Ti2WCu (P4/mmm, #123), neutral Cu vacancy, 32-site supercell, all Δμ = 0 relative to the elemental phases | MACE-MPA-0 (machine-learned potential) | energy of formation 1.70 eV
Zn6S2TeSe3 (P1, #1) | PET-MAD-S 1.6 (machine-learned potential) | atomic volume 22.5 A^3/atom
Ca3Zn (Cmcm, #63), Hf-on-Ca substitution (6-fold site), sublattice concentration 1/18 | DFT (PBEsol) | D(E) averaged from about 0.4 eV below to about 0.4 eV above E_F 1.085 states/eV per atom
LaRu (11-20) surface (P63/mmc, #194), film thickness 4.9 Å | PBEsol+DMFT | maximum PM-phase persistent d-shell moment 0.084 μ_B | maximum instantaneous local moment of a d shell 1.516 μ_B | mass enhancement m*/m 1.098
TiMn2S6 (C2/m, #12), two-dimensional crystal, 2-layer | PBEsol+DMFT | calculated band-gap energy 0.51 eV
Y5SiSe4 (100) surface (I4/m, #87), film thickness 4.5 Å | HSE06 hybrid DFT | calculated band-gap energy 0.00 eV
Co3Ag (P-6m2), (11-20) surface, 6.4 Å film | HSE06 hybrid DFT | D(E) averaged from about 0.2 eV below to about 0.2 eV above E_F 0.260 states/eV per atom | spin polarisation of the electronic states near the Fermi level -27.07 % | highest spin moment of any atom 2.137 μ_B
Pd2Cu4Ag (Cm) | PET-OMat-S (machine-learned potential) | atomic volume 13.7 A^3/atom
lutetium scandate (P63/mmc, #194) | TM | m_e* 0.90 m_e
IrCo7Ni2 (C2/m, #12) | r2SCAN meta-GGA | magnetic moment per atom 1.47 μB/atom
Y3Pd2Zn (P4/mmm), Co substituting for Pd, 1 in 8 | WC (remark: doubtful: it includes the strain energy of another functional's geometry) | substitutional energy 1.66 eV
Ga3TeSeS (Cm, #8) | r2SCAN+D3(BJ) (remark: doubtful) | m_e* 0.36 m_e
Mg2Zr2Ti (I4/mmm), neutral Mg vacancy, 65-atom cell, from the pure elements | DFT-LDA (remark: doubtful: it includes the strain energy of another functional's geometry) | energy of formation 1.42 eV
α-cristobalite SiO2 (P41212), (001) surface, 7.0 Å film | HSE06 hybrid DFT | calculated minimum direct band gap 5.415 eV [experimental value: bulk SiO2 (P42/mnm): optical gap = 8.75 eV (single crystal, 290 K, optical absorption threshold)]
Hf2CuZn6 (P-3m1, #164), neutral Zn vacancy, 27-site supercell, all Δμ = 0 relative to the elemental phases | DFT (PBEsol) | energy of formation 0.95 eV
CaSc4Ga5 (P4/mmm, #123) | v2-sregTM | D(E) averaged from about 0.4 eV below to about 0.4 eV above E_F 0.555 states/eV per atom
PdAg5 (Cmmm), (100) surface, 8.1 Å film | EAM (force field) | γ_surf 1.06 J/m2
Pd7ZnSb2As2 (C2/m), Ga substituting for Zn, 1 in 4 | HSE06 hybrid DFT | substitutional energy -0.82 eV
NiAs-type niobium monosulfide (11-20) surface, film thickness 9.8 Å | HSE06 hybrid DFT | vacuum work function 3.92 eV
Pt3TeS2Se3 (Cm, #8), two-dimensional crystal, 3-layer | rVV10 (remark: doubtful) | E_vac − E_CBM 4.61 eV
Ni10HgAu (C2/m) | DFT (PBEsol) | formation energy from the elements 0.09 eV/atom
Hg2ZnTe3 (010) surface (Cc, #9), film thickness 20.3 Å | r2SCAN+SOC (remark: doubtful: it includes the strain energy of another functional's geometry) | γ_surf 0.23 J/m2
Sr2Ta2O7 (C2/m), Cl substituting for O (3-fold site), 1 in 21 | r2SCAN meta-GGA | cell spin magnetic moment 1 μ_B
ScIrGa2 (Cmcm), (110) surface, 3.8 Å film | DFT (PBEsol) | vacuum work function 3.89 eV